Computed values

Formula, Space group, Case, measured, Theory, Remark, Result
hexagonal diamond Si, -, uniaxial strain ε = +1% along [1-100], unstrained Si (Fd-3m): volume = 20.02 Å³/atom (diffraction), DFT (LDA), -, atomic volume 19.7 A^3/atom
C1 Ga1 Ge1 Ta1, "R3m, No. 160", -, -, DFT-PBE, -, formation energy 0.26 eV/atom
Cd2 Mg1 S1 Se2, "I-4m2, No. 119", -, -, DFT-r2SCAN, -, electron effective mass m* 0.17 m₀
C2 Si1 Ti1, "R3m, No. 160", uniaxial strain ε = +0.8% along [11-20], -, DFT-PBEsol, -, atomic volume 11.6 A^3/atom
Ge2 Hf1 O8 Zr1, "I-4, No. 82", -, -, DFT-r2SCAN, doubtful: it includes the strain energy of another functional's geometry, formation energy -2.81 eV/atom
Cd2 S1 Se1, "Cm, No. 8", "Cm-type order, 56% pairs of dissimilar atoms", -, revPBE, doubtful: it includes the strain energy of another functional's geometry, formation energy -0.62 eV/atom
Cr1 Na1 O8 Si3, "Pc, No. 7", -, -, PBE+U, -, atomic volume 13.7 A^3/atom
Hf2 S2 Se4 Zr1, -, "free-standing 2D crystal, uniaxially strained in-plane by +1.5%, normal to a shortest lattice vector", -, DFT-r2SCAN, doubtful, electron affinity (EA) 4.97 eV
BaSrTi2O6, I4mm, -1% biaxial strain in the (100) plane, -, DFT-PBEsol, -, "strain energy per atom 2.491 meV per atom; average in-plane normal stress (+ tensile, − compressive) -3.072 GPa"
Ag1 Fe1 Hf2 O6, "R3, No. 146", -, -, PET-OMat-S (machine-learned potential), -, Voigt–Reuss–Hill shear modulus 55.57 GPa; Young's modulus E in the Hill approximation 149.1 GPa; elastic stiffness c11 276.8 GPa; elastic stiffness c12 160.5 GPa; elastic stiffness c13 94.12 GPa; elastic stiffness c33 204.6 GPa
Cu2ZnSnS4, I-4, -, -, DFT-PBE, -, ΔE (vs. Pmn21 phase) -9.23 meV per atom
Fe1 Pd1 Pt2, "Pmmm, No. 47", +0.75% [010]/[100] shear strain, -, EAM (force field), -, strain energy per atom 0.245 meV per atom; shear stress σs 0.754 GPa
Lu1 Pt1 Sn2, "P4/mmm, No. 123", -, -, DFT-PBEsol, -, a 4.395 Å; lattice parameter c 4.255 Å; theoretical density 12.27 g cm⁻³; mean nearest-neighbour (NN) spacing 3.059 Å
LaScAl2O6, R32, -, -, DFT-PBE, -, "calculated direct gap Eg,dir 3.862 eV"
Co3Pd5Ni2, P3m1, at 5 GPa, -, SevenNet-0 (machine-learned potential), -, atomic volume 13.1 A^3/atom
Si5 Sn1, "P3m1, No. 156", -, -, GFN1-xTB (tight binding), -, "elastic stiffness c44 30.71 GPa; ν_VRH 0.291; hardness (Vickers, empirical estimate) 5.553 GPa; longitudinal sound speed in the polycrystalline material 6.377 km/s; isotropic aggregate VS 3.465 km/s; Debye characteristic temperature from elastic data 402.3 K"